Computed values

a (010)-oriented WTaGeSi3 surface (#38) (t_film = 9.2 Å) was studied in SevenNet-l3i5 (machine-learned potential), where its γ_surf equals 1.34 J m⁻².

A neutral vacancy on the calcium sublattice (V_Ca) (next to 8 Al and 4 As) in Al3Ca2As3 (#99) (32-atom supercell, referenced to the pure elements) was studied in PET-OMat-S (machine-learned potential), where its defect formation energy equals 1.11 eV.

Within PBEsol, a (001)-oriented B20 manganese monosilicide surface (t_film = 9.0 Å) is found to have a net magnetization of 0.76 Bohr magnetons per atom.

The (100) surface of Sb2Te3 (Immm) (4.3 Å film) was studied in PBEsol, where its ⟨d_NN⟩ equals 2.789 Å, its height difference between the highest and lowest nuclei in the film equals 5.744 Å and its min. internuclear distance equals 2.737 Å.

Sn2InAu (#99) was studied in PBEsol, where its electronic density of states near the Fermi level (within about 0.4 eV) equals 0.455 states/eV per atom.

Within MACE-MPA-0 (machine-learned potential), GaB3Sb4 (#215) is found to have a Vickers hardness (empirical model) of 5.708 GPa, a longitudinal acoustic velocity (polycrystalline average) of 4.861 km s⁻¹, a transverse wave speed c_T in a polycrystalline solid of 2.536 km s⁻¹ and a Debye temperature from elastic wave velocities of 307.1 K.

Within WC, NbTl3S2Se2 (#42) is found to have a calculated band gap E_g of 1.78 eV.

a (001)-oriented FeB-type titanium monosilicide surface (#62) (t_film = 5.0 Å) was studied in vdW-DF-C09, where its E_vac − E_F equals 4.17 eV.

Fluorine-site oxygen (O_F) in InH2F (#123) (sublattice concentration 1/8) was studied in PBEsol, where its ΔE_sub equals 2.82 eV.

Within PBEsol, N substituting for O (site 3 of 3) in BaSrNb2O6 (P4/mmm) (16.7% N) is found to have an electronic density of states near the Fermi level (within about 0.4 eV) of 0.187 states/eV per atom.

Within PBE+D3(BJ), selenium-site phosphorus (P_Se) in 1T-platinum diselenide (sublattice concentration 1/18) (remark: doubtful) is found to have an electronic density of states near the Fermi level (within about 0.4 eV) of 0.249 states/eV per atom.

Within PBE, neutral silicon on the germanium site (Si_Ge) (next to 1 Ge, 4 Si and 5 W) in WGeSi (#42) (27-atom supercell, referenced to the pure elements) is found to have a defect formation energy of -0.61 eV.

Within LDA, Ni3CoSi2 (#26) is found to have an electronic density of states near the Fermi level (within about 0.4 eV) of 0.516 states/eV per atom.

WMoSe3Te (P2/m) was studied in PBE+D3(BJ), where its a-axis lattice constant equals 5.761 Å, its lattice constant b equals 3.338 Å, its c-axis lattice parameter equals 13.07 Å, its mass density equals 8.515 g/cm³, its ⟨d_NN⟩ equals 2.561 Å and its β (conventional cell) equals 90.96 deg.

Within MACE-MPA-0 (machine-learned potential), HfZrTiSiO8 (I-4m2) is found to have a bulk modulus of 198 GPa.

Within r²SCAN, a (111)-oriented CdH2 surface (#225) (t_film = 14.6 Å) (remark: doubtful: the cells may differ in a second way, such as a distortion that only some of them made, so their differences needn't come from the stated change) is found to have an E_vac − E_F of 4.00 eV.

Within PET-MAD-S 1.6+D3(BJ) (machine-learned potential), Ge4SnSiN8 (#6) is found to have a modulus of rigidity (Hill average) of 74.49 GPa, a Young's modulus (Voigt–Reuss–Hill average) of 192.7 GPa, a max. Γ phonon freq. (computed cell) of 953.1 cm^-1 and a formation energy referenced to the P21/m phases of Ge2SiN4 and Ge2SnN4 of 48.26 meV atom⁻¹.

a (010)-oriented Cu2ClBr surface (#26) (t_film = 19.8 Å) was studied in LDA, where its EA equals 4.48 eV.

a (100)-oriented ZrGeTe surface (#129) (t_film = 3.8 Å) was studied in PBEsol, where its E_vac − E_F equals 4.48 eV.

The (001) surface of perovskite BaZrS3 (Pnma) (3.5 Å film) was studied in HSE06@PBE, where its calculated band gap E_g equals 1.90 eV. Experiment gives bulk BaZrS3 (distorted perovskite, Pnma) a band gap of 1.81 eV (ceramic, 300 K, photoluminescence).

a (110)-oriented L10 FeNi surface (t_film = 3.5 Å) was studied in PBEsol, where its γ_surf equals 2.73 J m⁻².

Within optB86b-vdW, a (001)-oriented Zn2C surface (#136) (t_film = 4.9 Å) is found to have an electronic density of states near the Fermi level (within about 0.2 eV) of 0.593 states/eV per atom.

Within MACE-MPA-0 (machine-learned potential), ZrHfSr2O6 (#12) is found to have a volume per atom of 14.2 Å³/atom.

Within LDA, Sn3ZrSe3S5 (#1) (remark: doubtful: the gap is so narrow that the bands may be inverted) is found to have a reciprocal of the direction-averaged inverse hole effective mass of 0.529 m0.

A neutral sulfur interstitial (S_i) in Mo2S3Se (#156) (cell size N_atoms = 24) was studied in HSE06, where its calculated largest energy gap near the Fermi level equals 0.868 eV and its calculated occupied-unoccupied gap equals 0.868 eV. When Mo2S3Se (alloy, P63/mmc) is measured, the optical gap is 1.79 eV (1 layer, photoluminescence).

Phosphorus-site tellurium (Te_P) (next to 3 Cd and 1 Sn) in cadmium tin phosphide (CdSnP2) (#160) (25% Te doping) was studied in PBEsol, where its electronic density of states near the Fermi level (within about 0.4 eV) equals 0.274 states/eV per atom.

Within PBEsol, silicon-site indium (In_Si) (site 3 of 4) in SnSi4C5 (#160) (sublattice concentration 1/16) (remark: doubtful: the moment doesn't fit the electron count, so bands are partly filled on this k-mesh) is found to have a net spin magnetic moment per cell of 0.556 Bohr magnetons and a maximum local spin moment of 0.070 Bohr magnetons.

Within HSE06@PBE, neutral lutetium on the lanthanum site (Lu_La) (site 2 of 2) in Lu2Y2La2O9 (#156) (cell size N_atoms = 45) is found to have a calculated largest energy gap near the Fermi level of 5.615 eV and a calculated occupied-unoccupied gap of 5.615 eV.

a (010)-oriented V2SbTeS surface (#11) (t_film = 11.6 Å) was studied in PBEsol, where its γ_surf equals 1.08 J m⁻².

A neutral B interstitial in half-Heusler LaPtBi (F-43m) (24-atom cell) was studied in r²SCAN, where its maximum displacement of a host atom from its unrelaxed position equals 0.141 Å.

Within LDA, the (100) facet of lithium orthoantimonate (Li3SbO4) (#139) (t_film = 6.2 Å) is found to have an ionization energy of 6.01 eV.

Within LDA, a (11-20)-oriented KNaCl2 surface (#166) (t_film = 10.6 Å) (remark: doubtful: it includes the strain energy of another functional's geometry) is found to have a γ_surf of 0.35 J m⁻².